{"formula": "Pt2NiGe", "sg": "Fmmm", "xc": "HSE06", "atomic volume [Å³/atom]": 14}
{"formula": "Cd3Nd", "sg": "Fm-3m", "xc": "PBEsol+U", "remark": "not the ground state", "atomic volume [Å³/atom]": 24}
{"formula": "triclinic nitrogen dioxide", "sg": "#2", "case": "at 4 GPa", "xc": "r2SCAN+D4", "atomic volume [Å³/atom]": 11, "experiment": "NO2 (P21/c) at ambient pressure: volume 13.54 Å³/atom (228 K, diffraction)"}
{"formula": "orthorhombic indium monosulfide", "sg": "#58", "case": "-0.5% biaxial strain in the (001) plane", "xc": "PBEsol", "atomic volume [Å³/atom]": 23, "experiment": "unstrained InS (Pnnm): volume 23.29 Å³/atom (diffraction)"}
{"formula": "Sc2Rh3Ge", "sg": "R-3m", "xc": "r2SCAN+SOC", "atomic volume [Å³/atom]": 16}
{"formula": "AcCuSO6", "sg": "P312", "xc": "r2SCAN+rVV10", "atomic volume [Å³/atom]": 12}
{"formula": "PtPd2Cu", "sg": "P4/mmm", "xc": "PBEsol", "atomic volume [Å³/atom]": 14}
{"formula": "trigonal WTiSi3C5", "sg": "#156", "xc": "HSE06", "atomic volume [Å³/atom]": 11}
{"formula": "rhombohedral ordered Mg0.75Zn0.25Se", "sg": "#166", "xc": "PET-MAD-S 1.6 (machine-learned potential)", "atomic volume [Å³/atom]": 20}
{"formula": "hexagonal La2Pd2SnAs", "sg": "#187", "xc": "PBEsol", "atomic volume [Å³/atom]": 23}
{"formula": "orthorhombic PtCu", "sg": "#51", "xc": "EAM (force field)", "remark": "doubtful: it relaxed to a cell whose proportions differ from the given one's by over 8%", "atomic volume [Å³/atom]": 13}
{"formula": "orthorhombic Cu2SnTe3", "sg": "#44", "case": "at 3 GPa", "xc": "HSE06", "atomic volume [Å³/atom]": 27}
{"formula": "tetragonal Sc2Te", "sg": "#139", "xc": "PET-OMAD-S (machine-learned potential)", "atomic volume [Å³/atom]": 22}
{"formula": "tetragonal Rh2CdIn", "sg": "#123", "xc": "PET-OMat-S (machine-learned potential)", "atomic volume [Å³/atom]": 17}
{"formula": "tetragonal lanthanum fluoride selenide", "xc": "LDA", "atomic volume [Å³/atom]": 19}
{"formula": "tetragonal SrAgIn2Ge", "sg": "#107", "xc": "PBEsol", "atomic volume [Å³/atom]": 24}
{"formula": "orthorhombic Ba2Ir2RhAuB4", "sg": "#21", "xc": "PBEsol", "atomic volume [Å³/atom]": 17}
{"formula": "tetragonal ordered Sr0.5Ca0.5S3", "sg": "#81", "xc": "CAM-B3LYP", "atomic volume [Å³/atom]": 22}
{"formula": "orthorhombic La4Cu3Ge", "sg": "#25", "case": "+2.4% biaxial strain in the (001) plane", "xc": "PET-MAD-S 1.6 (machine-learned potential)", "atomic volume [Å³/atom]": 26}
{"formula": "Mg2HgZn3S6", "sg": "P3m1", "xc": "r2SCAN", "atomic volume [Å³/atom]": 22}
{"formula": "orthorhombic RuAl7", "sg": "#65", "xc": "HISS", "atomic volume [Å³/atom]": 15}
{"formula": "orthorhombic Au3Ag4", "sg": "#71", "case": "+3.6% uniaxial strain along [010]", "xc": "r2SCAN", "atomic volume [Å³/atom]": 17}
{"formula": "orthorhombic Rh2CdPb3", "sg": "#69", "xc": "HSE06", "atomic volume [Å³/atom]": 23}
{"formula": "tetragonal HfNi2Si2", "sg": "#139", "case": "at 10 GPa", "xc": "HSEsol", "atomic volume [Å³/atom]": 12}
{"formula": "WNi2Cu", "sg": "P4/mmm", "xc": "PBEsol", "atomic volume [Å³/atom]": 12}
{"formula": "rhombohedral nickel stannate", "sg": "#148", "case": "-2.25% uniaxial strain along [11-20]", "xc": "HSE06", "atomic volume [Å³/atom]": 11}
{"formula": "rhombohedral In3Al2Sb3As2", "sg": "#160", "case": "at 1.5 GPa", "xc": "r2SCAN+SOC", "atomic volume [Å³/atom]": 29}
{"formula": "tetragonal FrRbK2OI2", "sg": "#107", "xc": "PBEsol", "atomic volume [Å³/atom]": 38}
{"formula": "MgO", "sg": "Fm-3m", "case": "+2.4% biaxial strain in the (110) plane", "xc": "r2SCAN", "atomic volume [Å³/atom]": 10, "experiment": "unstrained MgO (Fm-3m): volume 9.34 Å³/atom (300 K, diffraction)"}
{"formula": "Na2PbSnCl6", "sg": "R3", "xc": "LDA", "atomic volume [Å³/atom]": 26}
{"formula": "orthorhombic BaAu2GaGe", "sg": "#22", "xc": "PET-OMat-S (machine-learned potential)", "atomic volume [Å³/atom]": 24}
{"formula": "trigonal Hf3ZrSe5Te3", "sg": "#156", "xc": "rVV10", "atomic volume [Å³/atom]": 28}